{"formula": "ilmenite-type TiMgO3", "case": "gap: own", "xc": "r2SCAN, with independent particles", "largest principal refractive index in the long-wavelength limit": 2.24, "E0 (Wemple-DiDomenico model) [eV]": 6.8}
{"formula": "SiSe", "sg": "Cmc2_1", "xc": "Boltzmann equation in r2SCAN+rVV10", "mean relative spectral width of the phonon modes at 300 K from Boltzmann transport theory at the r²SCAN level [%]": 1.37}
{"formula": "InAgSeS", "sg": "Cc", "xc": "r2SCAN+rVV10", "V/N [Å^3/atom]": 26}
{"formula": "β-MoB2", "xc": "r2SCAN+rVV10", "magnetization M [μB per atom]": 0.0}
{"formula": "stannite CdCu2SiTe4", "xc": "DFT (r2SCAN)", "high-frequency dielectric constant ε∞ (r2SCAN)": 10.61}
{"formula": "Ir3Ni2Sr", "sg": "P6/mmm", "xc": "r2SCAN, for the best-conducting or the mean polarisation", "remark": "above a zero of ε1 at 7.21 eV that is too damped to count", "ħω_p of the lowest plasmon (most conductive polarisation or polarisation average) [eV]": 13.92}
{"formula": "Hg2Mg3Se5", "sg": "I-4m2", "xc": "hybrid DFT (HSE06)", "highest principal lattice thermal conductivity at 300 K from the Peierls–Boltzmann equation with the HSE06 hybrid functional [W/m-K]": 2.26}
{"formula": "CaSmMgNbO6", "sg": "Pc", "xc": "DFT (r2SCAN)", "V/N [Å^3/atom]": 12}
{"formula": "Au6Ca2Ge3", "sg": "R-3c", "xc": "DFT (r2SCAN)", "magnetization M [μB per atom]": 0.0}
{"formula": "GeSiS3", "sg": "C2/m", "xc": "r2SCAN+rVV10", "formation enthalpy [eV per atom]": -0.5}
{"formula": "Ta3SiN", "sg": "Cmcm", "xc": "DFT (r2SCAN)", "density ρ [g/cm^3]": 14.01, "energy above the convex hull of competing phases [meV atom⁻¹]": 84, "cohesive energy [eV per atom]": 7.46, "density of states at the Fermi level [per eV per atom]": 0.33}
{"formula": "RuLuSr2O6 double perovskite", "xc": "DFT (r2SCAN)", "V/N [Å^3/atom]": 13, "experiment": "volume = 13.36 Å³/atom (diffraction)"}
{"formula": "Tl2Au4Si", "sg": "C2/m", "xc": "DFT (r2SCAN)", "density ρ [g/cm^3]": 12.88, "energy above the convex hull of competing phases [meV atom⁻¹]": -3, "cohesive energy [eV per atom]": 3.30, "density of states at the Fermi level [per eV per atom]": 0.25}
{"formula": "Mg3SbN", "sg": "Pm-3m", "xc": "TASK", "calculated TASK band gap indirectness (E_dir − Eg) [eV]": 0.00}
{"formula": "SnGa3Sr2", "sg": "Fmmm", "case": "(110) face", "xc": "DFT (r2SCAN)", "WF [eV]": 3.1}
{"formula": "La3SrTe4", "sg": "Cmmm", "xc": "r2SCAN+rVV10", "average interband ε2 from 800 to 2500 nm": 3.6, "⟨σ_abs⟩/V over the 700–1350 nm band for a small sphere in H₂O [μm² per μm³]": 24.8, "⟨σ_abs⟩/V over the 400–700 nm band for a small sphere in H₂O [μm² per μm³]": 12.8}
{"formula": "Al3V2", "sg": "P4/m", "case": "spin-orbit: if heavy", "xc": "r2SCAN with the coupling to phonons", "r2SCAN electronic specific heat coefficient γ, including any spin-orbit correction [mJ/(mol K²)]": 12.13}
{"formula": "V4Ti2O9", "sg": "P-3c1", "xc": "r2SCAN+U with independent particles and r2SCAN+U's gap", "spread of the absorption onset energy E_onset between polarisations [eV]": 0.13, "electronic contribution to the relative permittivity at the independent-particle level": 9.67, "absorption coefficient at 589 nm [per μm]": 35.20, "theoretical maximum solar cell efficiency for a film 50 nm thick [%]": 23.8}
{"formula": "In6TeO12", "sg": "R-3", "xc": "r2SCAN+rVV10", "magnetization M [μB per atom]": 0.0}
{"formula": "GeSiO3", "sg": "R-3", "xc": "HSE06+D3", "calculated Eg^dir [eV]": 3.16, "density ρ [g/cm^3]": 4.01, "energy above the convex hull of competing phases [meV atom⁻¹]": 775}
{"formula": "Th3Cd2C", "sg": "Cmmm", "case": "(130) surface", "xc": "DFT (r2SCAN)", "surface energy γ [J/m2]": 1.1}
{"formula": "RhNbSb", "sg": "Pnma", "case": "(100) face", "xc": "DFT (r2SCAN)", "WF [eV]": 4.2}
{"formula": "beta-Cd3TeO6", "xc": "DD-RSH-CAM with spin-orbit coupling", "calculated energy gap [eV]": 3.8}
{"formula": "Sc2OI3", "sg": "C2/m", "case": "(30-1) face", "xc": "r2SCAN+rVV10", "surface energy γ [J/m2]": 0.1}